Relaxed structures from a DFT study of Pt on Nb's site in LiNbO3 (R3c)

They can include metastable forms and reference structures, such as a clean host or a free molecule. Learned potentials proposed many of the starting structures, and made any amorphous part.

A periodic cell (Li16Nb15O48Pt, charge -4, atomic moments summing to 0.9 μB), relaxed in r2SCAN with forces of up to 0.28 eV/Å left:
80
Lattice="-5.1376 -8.8986 0 -10.2753 0 0 -5.1376 -2.9662 -9.2559" pbc="T T T"
Li -15.379 -3.071 -9.139
Nb -12.821 -10.424 -8.596
Nb -15.392 -6.033 -8.614
Nb -10.258 -5.984 -8.597
Nb -17.982 -10.394 -8.546
O -14.559 -4.568 -7.93
O -14.54 -10.557 -7.666
O -17.272 -8.848 -7.658
O -14.426 -7.384 -7.682
O -9.297 -7.341 -7.662
O -11.964 -6.095 -7.67
O -6.825 -6.122 -7.665
O -11.849 -2.869 -7.669
O -9.33 -10.562 -7.596
O -12.177 -8.853 -7.647
O -9.593 -4.436 -7.616
O -6.737 -2.849 -7.627
Li -15.393 -8.93 -6.96
Li -12.908 -4.431 -6.974
Li -10.312 -9.016 -6.873
Li -7.622 -4.485 -6.904
Pt -5.147 -3.007 -6.371
Nb -12.785 -7.401 -6.277
Nb -7.712 -7.404 -6.256
Nb -10.224 -2.984 -6.293
O -13.571 -5.891 -5.361
O -8.395 -5.872 -5.363
O -16.111 -10.329 -5.348
O -11.14 -10.002 -5.282
O -8.679 -8.763 -5.336
O -13.845 -8.727 -5.314
O -16.316 -7.58 -5.341
O -11.153 -7.44 -5.343
O -6.154 -4.391 -5.3
O -11.25 -4.289 -5.318
O -13.744 -3.183 -5.292
O -8.588 -3.114 -5.342
Li -15.402 -5.924 -4.681
Li -2.62 -1.508 -4.678
Li -12.87 -10.353 -4.639
Li -10.236 -5.877 -4.564
Nb -10.36 -8.961 -3.983
Nb -15.409 -8.937 -3.981
Nb -12.889 -4.41 -4.036
Nb -7.594 -4.427 -3.977
O -9.576 -7.296 -3.068
O -11.876 -5.806 -3.052
O -9.346 -4.611 -3.083
O -6.825 -9.046 -3.027
O -14.753 -7.394 -2.989
O -6.73 -5.835 -2.994
O -4.251 -4.64 -2.985
O -12.17 -2.908 -3.015
O -6.981 -2.874 -3.032
O -9.277 -1.376 -3.049
O -4.162 -1.368 -3.027
O -11.963 -9 -2.908
Li -12.832 -7.377 -2.29
Li -7.757 -7.415 -2.332
Li -10.266 -3.044 -2.339
Li -5.101 -2.97 -2.34
Nb -10.263 -5.974 -1.728
Nb -5.11 -5.956 -1.657
Nb -2.534 -1.484 -1.676
Nb -7.706 -1.485 -1.612
O -10.963 -4.393 -0.819
O -8.654 -2.92 -0.816
O -13.553 -8.858 -0.693
O -8.409 -8.849 -0.707
O -11.267 -7.284 -0.718
O -6.109 -7.292 -0.663
O -13.731 -6.121 -0.697
O -8.608 -6.125 -0.73
O -5.832 -4.408 -0.704
O -3.568 -2.819 -0.695
O -11.169 -1.664 -0.75
O -6.036 -1.655 -0.698
Li -10.275 -8.883 -0.031
Li -12.802 -4.452 -0.041
Li -7.702 -4.506 -0.025

A periodic cell (Li16Nb15O48Pt, charge -4, atomic moments summing to 2.9 μB), relaxed in r2SCAN with forces of up to 0.16 eV/Å left:
80
Lattice="-5.1376 -8.8986 0 -10.2753 0 0 -5.1376 -2.9662 -9.2559" pbc="T T T"
Li -5.131 -2.989 -9.152
Nb -17.967 -10.373 -8.563
Nb -12.862 -10.416 -8.612
Nb -15.416 -5.967 -8.565
Nb -10.255 -5.981 -8.598
O -14.56 -10.537 -7.668
O -9.352 -10.466 -7.706
O -17.26 -8.831 -7.667
O -14.436 -7.333 -7.667
O -9.298 -7.333 -7.656
O -11.96 -6.081 -7.653
O -6.84 -6.115 -7.665
O -14.678 -4.453 -7.728
O -11.846 -2.861 -7.669
O -6.803 -2.885 -7.727
O -12.193 -8.851 -7.637
O -9.595 -4.426 -7.623
Li -15.398 -8.917 -6.952
Li -10.324 -8.998 -6.897
Li -7.645 -4.465 -6.898
Li -12.884 -4.408 -6.938
Pt -5.142 -2.977 -6.387
Nb -12.792 -7.406 -6.294
Nb -10.238 -2.994 -6.288
Nb -7.718 -7.419 -6.244
O -11.153 -7.556 -5.357
O -8.423 -5.902 -5.357
O -8.579 -3.117 -5.352
O -16.097 -10.334 -5.34
O -11.006 -10.216 -5.304
O -8.664 -8.793 -5.336
O -13.837 -8.739 -5.315
O -16.315 -7.591 -5.344
O -13.557 -5.894 -5.339
O -6.195 -4.442 -5.308
O -11.224 -4.311 -5.319
O -13.611 -3.146 -5.32
Li -12.831 -10.38 -4.67
Li -15.413 -5.935 -4.664
Li -12.843 -1.509 -4.652
Li -10.266 -5.923 -4.565
Nb -10.32 -9 -3.981
Nb -15.392 -8.945 -3.977
Nb -12.913 -4.396 -4.044
Nb -7.593 -4.437 -3.983
O -9.591 -7.369 -3.07
O -11.836 -5.802 -3.071
O -9.358 -4.631 -3.075
O -6.814 -9.058 -3.026
O -11.974 -9.042 -2.991
O -14.745 -7.394 -2.994
O -6.729 -5.844 -2.995
O -4.27 -4.618 -3.001
O -12.169 -2.919 -2.974
O -6.996 -2.893 -3.006
O -9.285 -1.391 -3.029
O -4.154 -1.385 -3.013
Li -12.818 -7.37 -2.325
Li -7.761 -7.421 -2.325
Li -10.266 -3.049 -2.321
Li -5.113 -2.976 -2.314
Nb -5.116 -5.953 -1.656
Nb -10.283 -5.946 -1.74
Nb -2.515 -1.483 -1.659
Nb -7.705 -1.48 -1.612
O -11.275 -7.289 -0.755
O -8.61 -6.12 -0.766
O -10.933 -4.382 -0.765
O -13.546 -8.855 -0.703
O -8.436 -8.844 -0.748
O -6.116 -7.277 -0.676
O -13.714 -6.093 -0.742
O -5.836 -4.4 -0.699
O -8.663 -2.855 -0.717
O -3.556 -2.813 -0.679
O -11.146 -1.644 -0.719
O -6.03 -1.648 -0.71
Li -10.283 -8.873 -0.03
Li -12.799 -4.45 -0.042
Li -7.716 -4.503 -0.024

A periodic cell (Li38Nb37O114Pt, charge -1), relaxed in r2SCAN:
190
Lattice="7.7065 10.3818 4.6279 12.8441 -1.4831 -4.6279 -5.1376 11.8649 -4.6279" pbc="T T T"
Li 7.707 10.386 -9.239
O 8.385 8.929 -7.621
O 6.114 10.52 -7.625
O 8.624 11.692 -7.626
Li 5.176 8.895 -6.907
Li 10.262 8.917 -6.899
Li 7.693 13.315 -6.9
Pt 7.708 10.381 -6.396
Nb 10.279 5.931 -6.239
Nb 2.571 10.38 -6.239
Nb 10.276 14.832 -6.239
O 12.163 3.023 -5.37
O 9.282 4.562 -5.371
O 6.809 5.752 -5.373
O 11.957 5.752 -5.372
O 9.595 7.45 -5.352
O 4.457 7.464 -5.375
O 1.574 9.016 -5.373
O 11.86 9.025 -5.375
O -0.893 10.203 -5.369
O 1.88 11.928 -5.371
O 12.167 11.919 -5.374
O 4.146 13.475 -5.374
O 6.806 14.657 -5.372
O 11.961 14.655 -5.37
O 9.593 16.376 -5.373
O 11.853 17.919 -5.37
O 6.703 9.024 -5.329
O 4.224 10.218 -5.347
O 9.384 10.192 -5.327
O 7.033 11.933 -5.332
O 9.305 13.481 -5.349
Li 7.708 7.445 -4.655
Li 5.164 11.852 -4.659
Li 10.251 11.851 -4.654
Li 10.279 2.972 -4.625
Li 2.587 7.424 -4.62
Li 12.83 7.426 -4.62
Li 0.006 11.86 -4.626
Li 7.707 16.296 -4.62
Li 12.84 16.314 -4.625
Nb 5.231 8.91 -3.973
Nb 10.22 8.973 -3.973
Nb 7.672 13.262 -3.972
Nb 10.265 0.009 -3.918
Nb 7.708 4.458 -3.932
Nb 12.868 4.453 -3.939
Nb -0.005 8.877 -3.94
Nb 2.578 13.342 -3.933
Nb 12.836 13.343 -3.932
Nb -2.554 13.351 -3.918
Nb 10.261 17.813 -3.939
Nb 15.412 17.783 -3.918
O 8.583 -0.171 -3.057
O 10.958 1.544 -3.06
O 8.698 3.088 -3.061
O 13.843 3.079 -3.054
O 6.031 4.269 -3.053
O 11.179 4.273 -3.061
O 13.531 5.993 -3.057
O 0.997 7.532 -3.057
O 11.274 7.573 -3.064
O -1.683 8.718 -3.055
O 3.492 8.696 -3.065
O 0.683 10.428 -3.061
O -1.571 11.983 -3.06
O 13.838 11.985 -3.053
O 0.895 13.17 -3.062
O -1.868 14.898 -3.056
O 3.253 14.888 -3.053
O 8.356 14.874 -3.064
O 13.529 14.885 -3.06
O 11.261 16.442 -3.061
O 16.408 16.414 -3.057
O 8.595 17.617 -3.058
O 13.734 17.615 -3.061
O 10.964 19.345 -3.054
O 5.824 1.54 -3.047
O 3.561 3.082 -3.046
O 3.262 5.974 -3.049
O 8.397 5.984 -3.046
O 6.143 7.516 -3.042
O 8.601 8.715 -3.02
O 13.747 8.734 -3.05
O 5.82 10.439 -3.017
O 16.102 10.44 -3.045
O 10.973 10.458 -3.041
O 3.555 11.984 -3.045
O 8.702 11.987 -3.02
O 6.008 13.168 -3.042
O 11.17 13.176 -3.046
O 16.305 13.17 -3.048
O 0.994 16.433 -3.048
O 6.114 16.435 -3.049
O 3.459 17.621 -3.046
Li 7.706 1.489 -2.309
Li 0.014 5.934 -2.309
Li 5.146 5.933 -2.307
Li 15.407 5.941 -2.309
Li 10.289 5.959 -2.334
Li 2.589 10.357 -2.334
Li 7.709 10.38 -2.318
Li 12.842 10.386 -2.307
Li 0.009 14.83 -2.309
Li 5.136 14.824 -2.307
Li 10.248 14.828 -2.334
Li 15.41 14.825 -2.309
Li 7.704 19.268 -2.309
Nb -0.001 2.963 -1.608
Nb 5.142 2.968 -1.613
Nb 10.277 2.983 -1.618
Nb 2.604 7.449 -1.641
Nb 7.704 7.415 -1.611
Nb 12.799 7.427 -1.642
Nb 17.988 7.414 -1.608
Nb 0.016 11.856 -1.619
Nb 5.141 11.868 -1.611
Nb 10.279 11.861 -1.61
Nb 15.41 11.866 -1.613
Nb 2.571 16.31 -1.612
Nb 7.72 16.268 -1.641
Nb 12.831 16.305 -1.619
Nb 5.138 20.768 -1.609
O 1.881 0.058 -0.726
O 4.149 1.601 -0.733
O 1.672 2.782 -0.719
O 6.816 2.795 -0.739
O 4.457 4.508 -0.736
O 9.583 4.514 -0.74
O 6.718 6.045 -0.728
O 1.587 6.074 -0.748
O 11.843 6.051 -0.74
O 4.259 7.239 -0.729
O 9.38 7.237 -0.73
O 14.497 7.235 -0.748
O 1.889 8.965 -0.74
O 7.022 8.953 -0.724
O 12.154 8.967 -0.73
O 17.307 8.955 -0.72
O 4.148 10.505 -0.731
O 9.287 10.502 -0.724
O 14.419 10.503 -0.736
O 19.56 10.497 -0.726
O 1.688 11.693 -0.74
O 6.813 11.691 -0.722
O 11.958 11.694 -0.727
O 17.089 11.69 -0.732
O 4.447 13.407 -0.728
O 9.594 13.403 -0.732
O 14.724 13.404 -0.739
O 1.582 14.946 -0.739
O 6.71 14.939 -0.731
O 11.852 14.939 -0.74
O 4.246 16.134 -0.735
O 9.389 16.129 -0.739
O 7.038 17.836 -0.749
O 1.883 17.853 -0.733
O 4.143 19.409 -0.719
O 1.681 20.59 -0.724
Li 7.706 4.45 0.01
Li 2.572 4.463 -0.003
Li 5.14 8.903 0.007
Li 10.273 8.898 0.007
Li 15.401 8.894 -0.003
Li 7.711 13.345 0.007
Li 12.847 13.346 0.01
Li 2.572 13.35 0.01
Li 5.151 17.789 -0.003
Nb 5.141 5.936 0.705
Nb 10.274 5.934 0.701
Nb 2.574 10.382 0.701
Nb 7.707 10.381 0.704
Nb 12.84 10.381 0.705
Nb 5.141 14.826 0.704
Nb 10.275 14.827 0.7
O 3.465 5.764 1.574
O 5.83 7.475 1.587
O 10.955 7.476 1.582
O 3.568 9.021 1.581
O 8.696 9.017 1.586
O 13.827 9.015 1.574
O 6.032 10.207 1.586
O 11.162 10.208 1.586
O 8.396 11.919 1.586
O 6.13 13.46 1.586
O 8.599 14.645 1.581
O 5.831 16.364 1.575
Li 7.71 7.413 2.328
Li 5.138 11.864 2.329
Li 10.277 11.867 2.328

A periodic cell (Li38Nb37O114Pt, charge +1, atomic moments summing to 1.8 μB), relaxed in r2SCAN with forces of up to 0.10 eV/Å left:
190
Lattice="7.7065 10.3818 4.6279 12.8441 -1.4831 -4.6279 -5.1376 11.8649 -4.6279" pbc="T T T"
O 8.392 8.964 -7.621
O 6.159 10.498 -7.618
O 8.583 11.697 -7.624
Li 10.299 8.876 -6.96
Li 5.114 8.895 -6.945
Li 7.711 13.36 -6.921
Pt 7.718 10.394 -6.375
Nb 10.283 5.931 -6.24
Nb 2.566 10.381 -6.238
Nb 10.281 14.841 -6.237
O 12.157 3.026 -5.359
O 9.283 4.578 -5.358
O 6.824 5.749 -5.361
O 11.95 5.762 -5.354
O 4.498 7.499 -5.375
O 9.601 7.501 -5.387
O 1.582 9.017 -5.36
O 6.804 9.049 -5.351
O 11.812 9.047 -5.374
O -0.889 10.206 -5.361
O 4.256 10.198 -5.371
O 9.314 10.278 -5.372
O 1.889 11.923 -5.36
O 7.01 11.874 -5.36
O 12.165 11.936 -5.363
O 4.139 13.466 -5.36
O 9.281 13.474 -5.372
O 6.807 14.636 -5.367
O 11.955 14.656 -5.358
O 9.591 16.374 -5.359
O 11.854 17.914 -5.358
Li 7.735 7.41 -4.654
Li 10.275 2.976 -4.619
Li 2.586 7.413 -4.626
Li 12.84 7.429 -4.624
Li 5.138 11.848 -4.633
Li 0.006 11.864 -4.622
Li 10.283 11.911 -4.63
Li 7.702 16.305 -4.62
Li 12.845 16.315 -4.618
Nb 10.27 0.02 -3.929
Nb 7.706 4.45 -3.92
Nb 12.843 4.45 -3.919
Nb 0.007 8.896 -3.926
Nb 5.125 8.919 -3.916
Nb 10.279 8.877 -3.922
Nb 2.572 13.349 -3.922
Nb 7.697 13.335 -3.945
Nb -2.547 13.353 -3.928
Nb 12.85 13.353 -3.922
Nb 10.277 17.791 -3.919
Nb 15.407 17.785 -3.924
O 3.252 5.993 -3.05
O 8.394 5.99 -3.051
O 6.134 7.547 -3.071
O -1.673 8.713 -3.057
O 8.58 8.727 -3.079
O 13.731 8.715 -3.05
O 10.952 10.439 -3.075
O 8.706 11.968 -3.082
O 0.886 13.167 -3.05
O 6.023 13.162 -3.059
O 11.172 13.172 -3.052
O 8.606 -0.182 -3.045
O 5.815 1.539 -3.044
O 10.968 1.527 -3.033
O 3.557 3.087 -3.042
O 8.703 3.082 -3.048
O 13.838 3.09 -3.046
O 6.03 4.269 -3.044
O 11.165 4.262 -3.044
O 13.521 5.991 -3.04
O 0.996 7.538 -3.043
O 11.251 7.531 -3.04
O 3.46 8.73 -3.047
O 0.675 10.442 -3.042
O 5.822 10.444 -3.04
O 16.099 10.435 -3.034
O -1.594 11.985 -3.04
O 3.556 11.986 -3.044
O 13.842 11.99 -3.04
O 16.311 13.166 -3.039
O -1.882 14.891 -3.046
O 3.249 14.891 -3.043
O 8.384 14.865 -3.05
O 13.535 14.898 -3.047
O 0.995 16.443 -3.045
O 6.129 16.436 -3.049
O 11.276 16.437 -3.04
O 16.406 16.435 -3.046
O 3.462 17.624 -3.04
O 8.602 17.608 -3.047
O 13.742 17.638 -3.041
O 10.956 19.338 -3.048
Li 7.703 1.482 -2.305
Li 0.003 5.934 -2.303
Li 5.138 5.94 -2.314
Li 10.272 5.924 -2.297
Li 15.412 5.933 -2.303
Li 2.564 10.385 -2.298
Li 7.707 10.386 -2.329
Li 12.841 10.379 -2.313
Li 0.006 14.839 -2.305
Li 5.14 14.83 -2.308
Li 10.274 14.829 -2.308
Li 15.419 14.827 -2.302
Li 7.709 19.275 -2.306
Nb -0.005 2.97 -1.61
Nb 5.138 2.973 -1.611
Nb 10.261 2.972 -1.604
Nb 2.565 7.414 -1.604
Nb 7.702 7.421 -1.618
Nb 12.854 7.413 -1.599
Nb 17.987 7.408 -1.608
Nb 0.01 11.88 -1.609
Nb 5.139 11.872 -1.606
Nb 10.274 11.86 -1.618
Nb 15.409 11.863 -1.607
Nb 2.574 16.316 -1.609
Nb 7.706 16.308 -1.61
Nb 12.852 16.304 -1.604
Nb 5.144 20.771 -1.61
O 1.882 0.064 -0.728
O 4.14 1.606 -0.72
O 1.66 2.781 -0.711
O 6.809 2.79 -0.731
O 4.453 4.508 -0.732
O 9.585 4.508 -0.728
O 1.574 6.055 -0.729
O 6.709 6.06 -0.743
O 11.851 6.054 -0.731
O 4.244 7.242 -0.734
O 9.376 7.239 -0.738
O 14.524 7.24 -0.726
O 17.32 8.945 -0.707
O 1.886 8.958 -0.73
O 7.023 8.96 -0.74
O 12.16 8.956 -0.735
O 4.141 10.512 -0.729
O 9.28 10.501 -0.743
O 14.424 10.501 -0.729
O 19.56 10.496 -0.727
O 1.669 11.69 -0.72
O 6.814 11.692 -0.733
O 11.951 11.679 -0.743
O 17.093 11.682 -0.713
O 4.453 13.412 -0.731
O 9.595 13.399 -0.74
O 14.733 13.402 -0.73
O 6.712 14.95 -0.73
O 1.581 14.956 -0.73
O 11.856 14.955 -0.725
O 4.245 16.14 -0.727
O 9.384 16.131 -0.735
O 1.889 17.86 -0.719
O 7.029 17.851 -0.734
O 4.146 19.423 -0.711
O 1.684 20.589 -0.725
Li 2.566 4.452 0.01
Li 7.701 4.456 0.011
Li 5.138 8.904 0.007
Li 10.273 8.9 0.006
Li 15.42 8.897 0.013
Li 7.709 13.348 0.007
Li 12.842 13.342 0.01
Li 2.573 13.351 0.016
Li 5.143 17.802 0.007
Nb 5.14 5.938 0.703
Nb 10.276 5.938 0.708
Nb 2.572 10.379 0.712
Nb 7.707 10.382 0.702
Nb 12.841 10.381 0.704
Nb 5.14 14.83 0.706
Nb 10.271 14.832 0.706
O 3.462 5.757 1.579
O 5.826 7.475 1.585
O 10.958 7.476 1.586
O 3.562 9.021 1.591
O 8.702 9.024 1.583
O 13.837 9.02 1.583
O 6.033 10.198 1.583
O 11.166 10.207 1.582
O 8.386 11.923 1.583
O 6.128 13.467 1.587
O 8.599 14.65 1.586
O 5.823 16.374 1.587
Li 7.712 7.422 2.325
Li 5.142 11.858 2.325
Li 10.27 11.867 2.322
Li 7.712 10.384 4.575

A periodic cell (Li38Nb37O114Pt, charge +3, atomic moments summing to 1.8 μB), relaxed in r2SCAN:
190
Lattice="7.7065 10.3818 4.6279 12.8441 -1.4831 -4.6279 -5.1376 11.8649 -4.6279" pbc="T T T"
O 8.406 9 -7.623
O 6.142 10.443 -7.649
O 8.556 11.68 -7.64
Li 10.332 8.819 -6.984
Li 5.055 8.873 -6.993
Li 7.739 13.416 -6.977
Pt 7.687 10.384 -6.457
Nb 10.291 5.922 -6.238
Nb 2.564 10.371 -6.242
Nb 10.273 14.847 -6.241
O 12.15 3.022 -5.353
O 9.283 4.579 -5.354
O 6.831 5.741 -5.351
O 4.521 7.51 -5.376
O 9.6 7.51 -5.405
O 6.858 9.058 -5.392
O 11.789 9.052 -5.374
O -0.884 10.211 -5.354
O 4.298 10.181 -5.409
O 9.292 10.34 -5.376
O 6.986 11.777 -5.416
O 1.903 11.912 -5.354
O 12.161 11.942 -5.353
O 9.237 13.462 -5.403
O 6.812 14.596 -5.366
O 11.94 14.647 -5.353
O 11.856 17.908 -5.353
O 11.952 5.763 -5.345
O 1.595 9.016 -5.343
O 4.132 13.456 -5.347
O 9.582 16.366 -5.345
Li 10.277 2.994 -4.625
Li 2.576 7.395 -4.624
Li 7.761 7.364 -4.616
Li 12.859 7.424 -4.623
Li 0.026 11.848 -4.628
Li 5.072 11.841 -4.585
Li 10.287 11.949 -4.62
Li 7.69 16.33 -4.624
Li 12.822 16.302 -4.625
Nb 10.239 0.054 -3.979
Nb -2.508 13.352 -3.971
Nb 15.383 17.736 -3.973
Nb 7.713 4.441 -3.917
Nb 12.833 4.45 -3.91
Nb 10.305 8.84 -3.917
Nb 0.011 8.905 -3.91
Nb 5.079 8.9 -3.91
Nb 2.559 13.342 -3.917
Nb 7.729 13.419 -3.918
Nb 12.843 13.357 -3.919
Nb 10.275 17.781 -3.912
O 13.846 3.095 -3.053
O 3.247 5.998 -3.051
O 8.395 5.982 -3.053
O 6.132 7.553 -3.085
O -1.668 8.701 -3.052
O 8.568 8.729 -3.129
O 13.726 8.707 -3.05
O 10.938 10.428 -3.086
O 5.829 10.455 -3.099
O 8.694 11.949 -3.147
O 6.043 13.157 -3.086
O 11.166 13.174 -3.057
O 10.943 19.338 -3.053
O 8.617 -0.189 -3.047
O 5.809 1.537 -3.044
O 10.992 1.48 -3
O 3.554 3.084 -3.034
O 8.717 3.065 -3.046
O 11.162 4.242 -3.029
O 6.033 4.26 -3.032
O 13.519 5.987 -3.032
O 0.999 7.543 -3.034
O 11.246 7.507 -3.027
O 3.449 8.752 -3.029
O 16.098 10.431 -3.032
O 0.665 10.456 -3.028
O -1.646 11.977 -3.004
O 3.551 11.985 -3.048
O 13.84 11.99 -3.032
O 0.865 13.161 -3.048
O 16.311 13.16 -3.043
O -1.9 14.876 -3.043
O 3.242 14.888 -3.032
O 8.428 14.882 -3.02
O 13.535 14.908 -3.046
O 0.996 16.445 -3.043
O 6.144 16.433 -3.05
O 11.289 16.441 -3.027
O 16.404 16.453 -3.044
O 3.464 17.623 -3.033
O 8.601 17.608 -3.032
O 13.76 17.658 -3.02
Li 7.7 10.381 -2.353
Li 7.695 1.473 -2.301
Li -0.001 5.931 -2.306
Li 5.135 5.942 -2.317
Li 10.269 5.908 -2.279
Li 15.414 5.93 -2.305
Li 2.553 10.397 -2.277
Li 12.834 10.369 -2.318
Li -0.001 14.844 -2.302
Li 5.147 14.828 -2.315
Li 10.303 14.834 -2.276
Li 15.426 14.824 -2.301
Li 7.71 19.283 -2.305
Nb -0.014 2.971 -1.61
Nb 5.143 2.983 -1.619
Nb 10.245 2.959 -1.598
Nb 2.555 7.398 -1.587
Nb 7.698 7.422 -1.621
Nb 12.865 7.408 -1.587
Nb 17.983 7.399 -1.608
Nb 10.274 11.848 -1.627
Nb 0.007 11.891 -1.599
Nb 5.148 11.866 -1.614
Nb 15.39 11.859 -1.622
Nb 2.584 16.297 -1.62
Nb 7.697 16.338 -1.582
Nb 12.865 16.292 -1.599
Nb 5.152 20.771 -1.608
O 7.02 8.962 -0.754
O 9.274 10.496 -0.759
O 6.822 11.687 -0.751
O 1.877 0.064 -0.731
O 4.138 1.591 -0.702
O 1.647 2.774 -0.701
O 6.804 2.78 -0.727
O 4.45 4.497 -0.724
O 9.592 4.491 -0.713
O 1.566 6.043 -0.722
O 6.702 6.064 -0.747
O 11.845 6.054 -0.724
O 4.242 7.236 -0.729
O 9.371 7.233 -0.74
O 14.532 7.231 -0.721
O 17.321 8.937 -0.705
O 1.889 8.956 -0.724
O 12.165 8.953 -0.728
O 4.144 10.515 -0.734
O 14.431 10.5 -0.723
O 19.558 10.487 -0.729
O 1.658 11.689 -0.711
O 11.943 11.669 -0.748
O 17.104 11.686 -0.705
O 4.467 13.413 -0.746
O 9.6 13.393 -0.747
O 14.738 13.397 -0.726
O 1.576 14.963 -0.726
O 6.714 14.955 -0.728
O 11.861 14.961 -0.714
O 4.239 16.146 -0.723
O 9.381 16.132 -0.723
O 1.881 17.869 -0.707
O 7.02 17.872 -0.721
O 4.149 19.432 -0.7
O 1.689 20.594 -0.721
Li 2.554 4.449 0.012
Li 7.696 4.459 0.01
Li 5.14 8.904 0.001
Li 10.269 8.898 -0.002
Li 15.419 8.882 0.012
Li 2.581 13.349 0.008
Li 7.711 13.342 0
Li 12.838 13.333 0.008
Li 5.145 17.81 0.015
Nb 5.138 5.938 0.706
Nb 10.281 5.94 0.717
Nb 2.571 10.37 0.719
Nb 7.707 10.379 0.697
Nb 12.84 10.376 0.706
Nb 5.14 14.824 0.707
Nb 10.264 14.829 0.715
O 3.46 5.745 1.593
O 5.827 7.47 1.591
O 10.959 7.476 1.596
O 3.566 9.016 1.596
O 8.709 9.027 1.579
O 13.85 9.025 1.598
O 6.035 10.188 1.579
O 11.168 10.206 1.586
O 8.378 11.923 1.579
O 6.126 13.463 1.588
O 8.595 14.647 1.594
O 5.814 16.374 1.593
Li 7.718 7.431 2.297
Li 5.147 11.845 2.294
Li 10.256 11.861 2.298
Li 7.715 10.385 4.474
